Calculated properties

Task: estimate the GGA-PBEsol result for Ca2ScAg3 (P4/mmm).
Answer: atomic volume 22.4 Å^3/atom

Q: What does rVV10 give for Mg₂Al₂Te₄Se (P3̄m1, trigonal)?
A: The atomic volume is 29.4 Å^3/atom.

Task: estimate the HSE06 hybrid DFT result for In₄SSe (C2/m, monoclinic) ((001) plane strained biaxially by +2%).
Answer: atomic volume 27.4 Å^3/atom

Task: estimate the HSE06 hybrid DFT result for MgHg₃SeTe₃ (R3m, rhombohedral).
Answer: atomic volume 33.4 Å^3/atom

Task: estimate the r²SCAN+D3(BJ)-ATM result for TiSnO₄ (I4̄m2, tetragonal).
Answer: atomic volume 12.6 Å^3/atom

Task: estimate the DFT-LDA result for BaSrCl₄ (P4/mmm, tetragonal) (SL with (m, n) = (1, 1)).
Answer: atomic volume 28.4 Å^3/atom

Task: estimate the HSE06 hybrid DFT result for Cd₃Hg₂Zn₃S₈ (P3m1, trigonal).
Answer: atomic volume 23.5 Å^3/atom

Task: estimate the GGA-PBEsol result for B20 RuGe ((111) plane strained biaxially by +2.25%).
Answer: atomic volume 14.5 Å^3/atom

Task: estimate the HSE03+SOC result for MgTaAu₂ (Pmmm, orthorhombic).
Answer: atomic volume 17.4 Å^3/atom

Q: What does r2SCAN meta-GGA give for ScAlN₂ (P4/mmm, tetragonal) ((001) plane strained biaxially by -2.4%)?
A: The atomic volume is 9.7 Å^3/atom.

Q: What does GGA-PBEsol give for HfPdSi (P6̄m2, hexagonal)?
A: The atomic volume is 16.0 Å^3/atom.
In the lab, HfPdSi (Pnma) shows a volume of 16.05 Å³/atom (diffraction).

Q: What does HSE06 hybrid DFT give for RbInO₂ (R3m, rhombohedral)?
A: The atomic volume is 15.6 Å^3/atom.

Q: What does GGA-PBEsol give for TlCu3S2 (P-3m1)?
A: The atomic volume is 21.9 Å^3/atom.

Task: estimate the DFT-LDA result for quaternary Heusler MnCoNiSn (F4̄3m, cubic).
Answer: atomic volume 12.6 Å^3/atom

Task: estimate the HSE06 hybrid DFT result for SrCa₄CdS₆ (C2/m, monoclinic).
Answer: atomic volume 23.4 Å^3/atom

Q: What does HSE06 hybrid DFT give for HfZr₂Cu (P4/mmm, tetragonal)?
A: The atomic volume is 20.3 Å^3/atom.

Q: What does HSE12 give for rhombohedral Bi (R3̄m, rhombohedral) ((112̄0) plane strained biaxially by -1.6%)?
A: The atomic volume is 35.3 Å^3/atom.
In experiments on unstrained Bi (R-3m), the volume is 35.07 Å³/atom (78 K, diffraction).

Q: What does GGA-PBEsol give for β-NaS (P6₃/mmc, hexagonal)?
A: The atomic volume is 21.7 Å^3/atom.
Measurements on NaS (R-3m) find a volume of 26.23 Å³/atom (diffraction).

Task: estimate the GGA-PBEsol result for Ta₄AlGe (I422, tetragonal).
Answer: atomic volume 16.6 Å^3/atom

Q: What does HSE06 hybrid DFT give for Ca2MgTeO6 (C2/m)?
A: The atomic volume is 11.7 Å^3/atom.

Q: What does GGA-PBEsol give for MoTa2NbC4 (P4/mmm)?
A: The atomic volume is 10.8 Å^3/atom.

Task: estimate the GGA-PBEsol result for Cs₂MoOBr₅ (I4mm, tetragonal) ((001) plane strained biaxially by +3%).
Answer: atomic volume 33.9 Å^3/atom

Q: What does HSE06 hybrid DFT give for In₃SeS (P2/m, monoclinic)?
A: The atomic volume is 26.2 Å^3/atom.

Task: estimate the GGA-PBEsol result for AgIn (Amm2, orthorhombic).
Answer: atomic volume 21.4 Å^3/atom